Simulation summary

PW91 predicts that Ba3ZrTi2O9 (Pmm2) (at 5 GPa) has a CBM effective mass of 0.72 m_e.
DFT-LDA predicts that Zn₆WTi (P4/mmm, tetragonal) has a DOS within ~0.2 eV of E_F of 0.348 states/eV per atom.
PBE+D3(BJ) predicts that W2Mo2S5Se3 (Pm) (+2.4% uniaxial strain along [100], other dimensions held) has a m_h* (harmonic average over directions) of 0.746 m_e, a strain energy per atom of 6.657 meV atom⁻¹ and an axial stress under uniaxial loading (tensile positive) of 4.880 GPa.
GW (G0W0@PBEsol) gives GeC (germanium carbide) (P3m1, trigonal) (biaxially strained by -4.5% in the (0001) plane) a calculated E_gap of 2.31 eV.
WC predicts that TaTiC (P3m1, trigonal) has a DOS within ~0.2 eV of E_F of 0.980 states/eV per atom and a mean carrier speed at the Fermi energy of 2.647 10⁵ m/s.
DFT (r2SCAN) gives zinc-blende cadmium oxide a heat of formation of -1.17 eV/atom. When CdO (monteponite, Fm-3m) is measured, the formation enthalpy is -61.5 kcal/mol (298 K).
DFT (PBEsol) predicts that BiIn₂SbTe₄ (C2/m, monoclinic) has a density of 7.068 g/cm3, a mean nearest-neighbour (NN) spacing of 3.124 Å, a cell length a of 14.91 Å, a b lattice parameter of 4.447 Å, a length of lattice vector c of 7.703 Å and a lattice parameter β (conventional cell) of 99.90 degrees.
DFT (PBE) predicts that Si2N2O (Cmc21) (-1% uniaxial strain along [001]) has a cell length a of 8.979 Å, a b lattice parameter of 5.553 Å, a length of lattice vector c of 4.847 Å, a density of 2.754 g/cm3, a mean nearest-neighbour (NN) spacing of 1.675 Å and a minimum distance from O to its nearest neighbors of 1.640 Å. As measured, Si2N2O (Cmc21) has a = 8.891, b = 5.478, c = 4.83 Å (diffraction, on the paper's own axes). As measured, unstrained Si2N2O (sinoite, Cmc21) has a density of 2.84 g/cm³.